PBE predicts that SnS<sub>2</sub>(001) surface [Fd-3m] (10.5-Å-thick slab) has a calculated min. direct gap of 0.898 eV. When bulk SnS2 (P-3m1) is measured, the smallest direct gap is 2.88 eV (optical measurement).

r²SCAN+D3(BJ) gives Hg<sub>4</sub>ZnS<sub>5</sub>(11-20) surface [R3m] (6.2-Å-thick slab) a calculated min. direct gap of 1.330 eV.

PBEsol gives AlInN<sub>2</sub>(11-20) surface [R3m] (4.9-Å-thick slab) a calculated min. direct gap of 0.646 eV. In the lab, Al0.5In0.5N (alloy, wurtzite, P63mc) shows an optical gap of 2.56 eV (film, sputtered on sapphire, degenerate n-type 10^20-10^21 cm-3, Burstein-Moss shifted).

PBE predicts that a sheet of SnPtS4 [C2/m] (1 layer) has a calculated min. direct gap of 1.932 eV.

PBEsol gives Li<sub>2</sub>HfO<sub>3</sub>(010) surface [C2/c] (4.5-Å-thick slab) a calculated min. direct gap of 2.196 eV.

PBE0@PBE gives SrCaH4 [Pmn21] a calculated min. direct gap of 5.619 eV.

PW91 gives Pb<sub>3</sub>STe<sub>2</sub> [I4/mmm] a calculated min. direct gap of 0.248 eV.

PBE+D3(BJ) predicts that CsBiF<sub>6</sub>(11-20) surface [R-3] (12.4-Å-thick slab) has a calculated min. direct gap of 2.667 eV.

HSE06 predicts that the (11-20) surface of InGaSb2 [P3m1] (8.9 Å film) has a calculated min. direct gap of 1.740 eV. Experimentally, bulk Ga0.5In0.5Sb (alloy, F-43m) has a band gap of 0.34 eV.

PBEsol gives Ga<sub>5</sub>AlN<sub>6</sub>(10-10) surface [P31m] (9.5-Å-thick slab) a calculated min. direct gap of 2.041 eV.

PBE predicts that SiGe [Cm] has a calculated min. direct gap of 0.987 eV.

HSE06@PBE predicts that Ge<sub>2</sub>STe(010) surface [Cm] (8.0-Å-thick slab) has a calculated min. direct gap of 1.298 eV.

HSE06 predicts that the (11-20) surface of HgZnSe2 [P3m1] (6.2 Å film) has a calculated min. direct gap of 2.356 eV.

PBEsol predicts that In<sub>4</sub>AlSb<sub>5</sub>(11-20) surface [R3m] (4.6-Å-thick slab) has a calculated min. direct gap of 1.319 eV.

PBE gives the (100) surface of ZrSiO4 [I-4m2] (5.6 Å film) a calculated min. direct gap of 3.244 eV.

PW91 gives a sheet of MoSeS [P-3m1] (2 layers) a calculated min. direct gap of 1.633 eV.

HSE06 gives a nanosheet of tetradymite-type Sb<sub>2</sub>SeTe<sub>2</sub> (1L) a calculated min. direct gap of 1.278 eV. In experiments on bulk Sb2SeTe2 (R-3m), the band gap is 0.34 eV (296 K, optical transmission).

LDA gives In<sub>5</sub>GaAs<sub>6</sub>(010) surface [Cm] (6.5-Å-thick slab) a calculated min. direct gap of 0.739 eV.

HSE06 predicts that B1 CsBr(001) surface (14.4-Å-thick slab) has a calculated min. direct gap of 5.318 eV. When bulk CsBr (Pm-3m) is measured, the band gap is 7.3 eV.

HSE03 gives wurtzite BeSe a calculated min. direct gap of 4.732 eV. As measured, BeSe (zincblende, F-43m) has a smallest direct gap of 5.5 eV (direct gap at zone centre).

PBE0@PBE predicts that NaC(110) surface [I4<sub>1</sub>/acd] (7.1-Å-thick slab) has a calculated min. direct gap of 5.350 eV.

HSE06@PBE gives alpha-cristobalite SiO<sub>2</sub>(001) surface [P4<sub>1</sub>2<sub>1</sub>2] (6.8-Å-thick slab) a calculated min. direct gap of 5.657 eV. Experiment gives bulk SiO2 (P42/mnm) an optical gap of 8.75 eV (single crystal, 290 K, optical absorption threshold).

HSE06@PBE gives PbCdSSe [R3m] a calculated min. direct gap of 1.797 eV.

PBEsol gives delafossite CuYO<sub>2</sub>(11-20) surface [R-3m] (7.0-Å-thick slab) a calculated min. direct gap of 2.324 eV.

PBE+D3(BJ) predicts that Hf<sub>2</sub>ZrTiS<sub>8</sub> [C2/m] has a calculated min. direct gap of 0.346 eV.

PBE predicts that thortveitite-type Sc<sub>2</sub>Si<sub>2</sub>O<sub>7</sub>(110) surface (5.1-Å-thick slab) has a calculated min. direct gap of 3.632 eV.

LDA predicts that Li<sub>2</sub>Bi<sub>2</sub>Se<sub>3</sub>S(100) surface [Imm2] (14.0-Å-thick slab) has a calculated min. direct gap of 0.711 eV.

r²SCAN gives InGa<sub>2</sub>Al<sub>2</sub>Sb<sub>5</sub>(11-20) surface [R3m] (6.7-Å-thick slab) a calculated min. direct gap of 0.565 eV.

PBEsol predicts that Ge<sub>3</sub>Si(110) surface [C2/m] (hydrogen-terminated film, 3.8 Å thick) has a calculated min. direct gap of 2.661 eV.

HSE06 predicts that the (100) surface of anti-Ruddlesden–Popper Ca4As2O [I4/mmm] (11.2 Å film) has a calculated min. direct gap of 0.339 eV.

HSE06 predicts that InScO<sub>3</sub>(11-20) surface [R3c] (5.5-Å-thick slab) has a calculated min. direct gap of 3.259 eV.

HSE06 predicts that Si(111) surface (hydrogen-terminated film, 6.3 Å thick) has a calculated min. direct gap of 2.758 eV. Measurements on bulk Si (Fd-3m) find a smallest direct gap of 3.4 eV (298 K, at Γ).